Calculated properties

Compound & Space group & Case & expt. & Functional & V/N [Å³/atom] \\
\hline
VF$_{5}$ & #85 & - & VF5 (Pnma): volume 14.16 Å³/atom (diffraction) & PET-MAD-S 1.6+D3(BJ) (machine-learned potential) & 13.4 \\
In$_{3}$GaAl$_{3}$P$_{7}$ & #160 & - & - & PET-MAD-S 1.6 (machine-learned potential) & 22.6 \\
Ti$_{5}$Mo$_{4}$Ni & #123 & - & - & r²SCAN+rVV10 & 15.1 \\
MgNiPtIn & P4/mmm & - & - & r2SCAN & 15.5 \\
PbCd4Se5 & Imm2 & -4.5% uniaxial strain along [001] & - & HSE06 & 30.7 \\
Co3Pd5 & P4/mmm & - & - & EAM (force field) & 13.6 \\
UAsTe & #129 & - & volume 25.36 Å³/atom (diffraction) & r2SCAN & 26.1 \\
Au$_{9}$InSn$_{2}$ & #187 & +3% (0001) biaxial strain & - & PBEsol & 20.5 \\